{"compound": "trigonal AlAs₄Ga₃", "space_group": "P3m1", "system": "at 2 GPa", "method": "HSEsol", "theoretical min. direct gap [eV]": 1.320, "experiment": "Ga0.75Al0.25As (alloy, F-43m): band gap = 1.81 eV (film, 300 K, direct, reflectivity)"}
{"compound": "monoclinic Co₃PdTe₄", "space_group": "P2/m", "method": "DFT-PBE", "remark": "doubtful", "V/N [Å^3/atom]": 18.8}
{"compound": "CoTe", "space_group": "P63/mmc", "system": "on the lattice of CrTe", "method": "DFT-r2SCAN", "remark": "doubtful", "largest atomic spin magnetic moment [Bohr magnetons]": 2.022}
{"compound": "trigonal PbSSeZn", "space_group": "P3m1", "method": "PET-MAD-S 1.6 (machine-learned potential)", "E_f [eV atom⁻¹]": -0.65}
{"compound": "Rb4GeS4", "space_group": "P-43m", "system": "-4.5% biaxial strain in the (001) plane, other dimensions held", "method": "SevenNet-0 (machine-learned potential)", "E_strain [meV atom⁻¹]": 13.64, "half-trace of the in-plane stress tensor (compression negative) [GPa]": -1.676}
{"compound": "Hg₆O₇Si₂", "system": "2D slab, uniaxial ε = +2.4% along the shortest lattice translation", "method": "DFT-PBE", "IP [eV]": 5.60}
{"compound": "hexagonal CoCu₃", "space_group": "P6̄m2", "method": "MACE-MPA-0 (machine-learned potential)", "single-crystal elastic constant C44 [GPa]": 43.81, "ν_VRH": 0.335, "aggregate compressional wave velocity V_P [km s⁻¹]": 4.812, "shear sound speed (polycrystalline) [km s⁻¹]": 2.396, "Debye temperature from elastic wave velocities [K]": 352.8}
{"compound": "PbSiBi2", "space_group": "P3m1", "method": "LAK", "average v_F [10⁵ m/s]": 7.339}
{"compound": "cubic perovskite NbO₃Sr", "space_group": "Pm3̄m", "system": "uniaxial strain ∥ [111]: +0.8%", "method": "DFT-PBE", "theoretical electronic band gap [eV]": 0.00}
{"compound": "cubic InMg₂Pd", "space_group": "F4̄3m", "method": "DFT-PBEsol", "V/N [Å^3/atom]": 18.0}
{"compound": "GaAs", "space_group": "P63/mmc", "method": "DFT-PBEsol", "remark": "without LO-TO splitting", "highest optical phonon frequency at Γ [cm^-1]": 158, "experiment": "GaAs (F-43m): highest zone-centre phonon = 267.5 cm⁻¹ (zone-centre TO phonon)"}
{"compound": "orthorhombic Ni₃Pd", "space_group": "Cmmm", "method": "DFT-PBE", "magnetic moment per atom [μB per atom]": 0.59, "experiment": "Ni0.75Pd0.25 (alloy, Fm-3m): saturation moment per atom = 0.59 μB"}
{"compound": "hexagonal MoS₈W₃", "space_group": "P6̄m2", "method": "GFN1-xTB (tight binding)", "V/N [Å^3/atom]": 17.1}
{"compound": "trigonal HfO₆Zr₂", "space_group": "P3̄m1", "system": "at 2 GPa", "method": "GLLB-SC", "hole eff. mass (directional harmonic avg.) [m0]": 0.834}
{"compound": "rhombohedral AlGaO₃", "space_group": "R3m", "system": "+1.6% equibiaxial strain in (112̄0), other strain components zero", "method": "TASK", "electron effective mass m* [m0]": 0.34}
{"compound": "orthorhombic Cd₂HgS₃", "space_group": "Imm2", "method": "DFT-PBEsol", "remark": "without LO-TO splitting", "highest optical phonon frequency at Γ [cm^-1]": 290}
{"compound": "low quartz (O₂Si)", "system": "biaxial ε_∥ = -2.4%, (0001) plane", "method": "PET-MAD-S 1.6 (machine-learned potential)", "V/N [Å^3/atom]": 12.1, "experiment": "unstrained O2Si (P3121): volume = 12.58 Å³/atom (diffraction)"}
{"compound": "CaPbZr2O6", "space_group": "Pmm2", "method": "SevenNet-0 (machine-learned potential)", "remark": "without LO-TO splitting", "highest optical phonon frequency at Γ [cm^-1]": 769}
{"compound": "trigonal Mo₂ReS₈Zr", "space_group": "P3m1", "system": "biaxial ε_∥ = +2.4%, (0001) plane", "method": "PBE+D3(BJ)", "remark": "doubtful", "D(E) averaged from about 0.4 eV below to about 0.4 eV above E_F [states/eV per atom]": 0.276}
{"compound": "SnS2", "system": "sheet", "method": "HSEsol", "electron affinity (EA) [eV]": 5.02}
{"compound": "Sc2InYN4", "space_group": "P2/m", "method": "DFT-r2SCAN", "remark": "doubtful: it includes the strain energy of another functional's geometry", "E_f [eV atom⁻¹]": -1.55}
{"compound": "tetragonal AsAuLi₂Te₄", "space_group": "P4̄2m", "system": "biaxial ε_∥ = -2.4%, (110) plane", "method": "DFT-PBEsol", "V/N [Å^3/atom]": 29.1}
{"compound": "tetragonal HfKLaO₄", "space_group": "P4/nmm", "method": "MACE-MPA-0 (machine-learned potential)", "remark": "without LO-TO splitting", "highest optical phonon frequency at Γ [cm^-1]": 770}
{"compound": "Co2P", "space_group": "Fm-3m", "system": "+0.75% biaxial strain in the (001) plane", "method": "DFT-PBE", "D(E) averaged from about 0.2 eV below to about 0.2 eV above E_F [states/eV per atom]": 0.516, "average v_F [10⁵ m/s]": 4.942}
{"compound": "Ca3In", "space_group": "Fm-3m", "method": "DFT-PBE", "V/N [Å^3/atom]": 32.7}
{"compound": "cubic HfO₆Pb₂Sr", "space_group": "Fm3̄m", "system": "constrained to the Pb₂SrIrO₆ lattice", "method": "revPBE", "D(E) averaged from about 0.2 eV below to about 0.2 eV above E_F [states/eV per atom]": 1.264}
{"compound": "Ca3BN2Br3", "space_group": "R32", "method": "DFT-r2SCAN", "unit-cell parameter a [Å]": 16.02, "lattice parameter c [Å]": 12.03, "calculated density [g/cm^3]": 2.973, "average nearest-neighbor distance [Å]": 2.220, "shortest Ca–neighbor distance in the first coordination shell [Å]": 2.296, "longest Ca–neighbour distance in the first coordination sphere [Å]": 2.356}
{"compound": "monoclinic Bi₂Li₃Zn₂", "space_group": "C2/m", "method": "DFT-PBEsol", "⟨d_NN⟩ (Zn site, 5-fold coordination) [Å]": 2.738}
{"compound": "tetragonal IInPSc", "space_group": "P4mm", "system": "at 3 GPa", "method": "optB88-vdW", "D(E) averaged from about 0.2 eV below to about 0.2 eV above E_F [states/eV per atom]": 0.226, "average v_F [10⁵ m/s]": 3.479}
{"compound": "CuPt-type GaInP₂", "system": "biaxial ε_∥ = -2.4%, (101̄0) plane", "method": "DFT-PBE", "V/N [Å^3/atom]": 22.9}
{"compound": "hexagonal Ni₂Sn", "space_group": "P6₃/mmc", "method": "DFT-PBEsol", "E_f [eV atom⁻¹]": -0.21}
{"compound": "monoclinic MgO₂Zn", "space_group": "Cm", "method": "DFT (LDA)", "remark": "doubtful: it includes the strain energy of another functional's geometry", "E_f [eV atom⁻¹]": -2.31}